Simulation summary

Formula, Space group, System, Functional, Remark, Result, observed
"magnesium-doped c-GaN with a doping level of 10^15.5 cm⁻³, grown in 10^−1 bar of hydrogen at 900 °C (anion share 1) and post-annealed at 900 °C", -, -, VASP (PBEsol with hybrid band edges), "hydrogen from H2 or its compound with the anion, whichever gives it the lower chemical potential", acceptor level measured from the valence-band edge 0.127 eV, -
Al₄Ir₂Sr, I4/mcm, -, r²SCAN, -, volumetric mass density 7.86 g cm⁻³; decomposition energy (negative if stable) -1 meV/atom; cohesive energy 5.14 eV atom⁻¹; N(E_F) 0.38 per eV per atom, -
TaBa₃NaO₆, R-3c, -, r²SCAN, -, calculated direct band gap 3.90 eV, -
ThNiAl, P-62m, -, r²SCAN, -, volumetric mass density 9.10 g cm⁻³; decomposition energy (negative if stable) -55 meV/atom; cohesive energy 5.33 eV atom⁻¹; N(E_F) 0.37 per eV per atom, -
rock-salt lanthanum monoxide, Fm-3m, (100) surface plane, r2SCAN+rVV10, -, E_surf 1.1 J/m^2, -
TlTeF₅, Pnma, -, r²SCAN, -, ΔE_f -2.2 eV atom⁻¹, -
"BN: monolayer hexagonal BN with 2 C and 1 Si added, and 1 B and 1 N removed, structure 682ea1", -, -, r²SCAN, -, energy relative to the starting structure -1.11 eV, -
"neutral OV defect in 3C-SiC strained by (0%, 0%, −2%)", -, -, r2SCAN with broken-symmetry determinants, -, ΔE_ST (singlet minus triplet) 0.19 eV, -
ScCsTe₂, R-3m, -, r2SCAN+rVV10, -, magnetic moment 0.0 Bohr magnetons per atom, -
MoLuO₄Cl, P-1, -, r²SCAN, -, magnetic moment 0.0 Bohr magnetons per atom, -
TlNi₅KS₂, P4/mmm, -, GGA-PBE, -, magnetic moment 0.0 Bohr magnetons per atom, -
"SnSe, doped with 10^20.4 cm⁻³ Na, grown at 500 °C with anion share 1", -, -, VASP (PBEsol with hybrid band edges), "in holes, at the solubility limit", base-10 logarithm of the doping limit per cm³ 20.05, -
Ta2N3F, C2/m, -, "r2SCAN, with faces that PET-OMat relaxed and DFT didn't", -, formation energy of a 5 nm nanoparticle (slabs relaxed with an MLIP only) -1.579 eV atom⁻¹, -
thallium calcium chloride, Pnma, -, DD-r2SCANH with spin-orbit coupling, -, excess of the smallest direct bandgap over the fundamental bandgap at the DD-r2SCANH level 0.05 eV, -
SrAlF5, C2/c, -, GGA-PBE, -, cell volume per atom 15 Å³ per atom, "SrAlF5 (P21/c): volume 12.76 Å³/atom (295 K, diffraction)"
BeLiAs, P4/nmm, -, HSE06, -, calculated band-gap energy 1.6 eV, -
Ca/AlP(2 ML)/GaP(110), -, -, PBEsol line-up and work functions (HSE06 valence edge cancels), -, Fermi-level pinning slope S 0.12, -
Nb₂RbCsN₄, Pbca, -, r²SCAN, -, volumetric mass density 4.73 g cm⁻³; decomposition energy (negative if stable) 3 meV/atom; cohesive energy 5.18 eV atom⁻¹, -
SrIr2Al2, P4/nmm, (103) surface, r²SCAN, -, electron work function 3.8 eV, -
Sn₂La₃Ba, P4/nmm, -, GGA-PBE, -, volumetric mass density 5.89 g cm⁻³; cohesive energy 4.08 eV atom⁻¹; N(E_F) 1.09 per eV per atom, -
Fe2PdSb2Te4, P21/c, -, r2SCAN+rVV10, -, volumetric mass density 7.78 g cm⁻³; decomposition energy (negative if stable) 96 meV/atom; cohesive energy 3.43 eV atom⁻¹; N(E_F) 0.54 per eV per atom, -
SnNi₂Zr₂Sb, P-4m2, -, r²SCAN, -, cell volume per atom 19 Å³ per atom, -
TiPbO₄, P-42₁m, -, G0W0 from r2SCAN, -, calculated E_g^QP (G₀W₀) 2.22 eV, -
CdK₂P₂O₇, C2/c, -, r²SCAN, -, cell volume per atom 14 Å³ per atom, volume 13.78 Å³/atom (diffraction)
Pd₂RbP₂, I4/mmm, (110) surface plane, r²SCAN, -, E_surf 0.5 J/m^2, -
Ba center in 30-nm-thick Al₉Ga₈In₁₉N₃₆, -, -, VASP (PBE+U), -, trap energy E_T − E_V 1.151 eV; e⁻ capture barrier 0.0611 eV; log₁₀ of the SRH-limited carrier lifetime -9.27 s, -
Y₂GeI₂, P3m1, -, r2SCAN+rVV10, -, volumetric mass density 5.14 g cm⁻³; cohesive energy 4.50 eV atom⁻¹, -
tantalum disilicide, I4/mmm, -, r²SCAN, -, cell volume per atom 14 Å³ per atom, TaSi2 (P6422): volume 14.47 Å³/atom (diffraction)
sodium ferrate(V), Fmm2, -, r2SCAN+U, -, magnetic moment 0.0 Bohr magnetons per atom, -
cubic calcium indium sulfide, -, "ion: Ca, by: vacancy", the learned potential PET-MAD (on structures that it relaxed and DFT didn't), -, vacancy-mediated Ca migration barrier (MLIP) 0.71 eV; ML-potential V_Ca diffusion barrier E_mig for transport in all three directions 0.71 eV, -
zirconium nitride chloride, P-3m1, -, HSE06, -, calculated direct band gap 2.78 eV, "ZrNCl (R-3m): smallest direct gap 3.4 eV (at an unstated temperature, by optical absorption)"
⅔ As + ⅓ H on Si(111) at +0.7% strain, -, -, our DFT code (LDA), -, energy of grafting -0.231 eV per site; ionisation potential I_p 5.12 eV; electron affinity χ 4.70 eV, -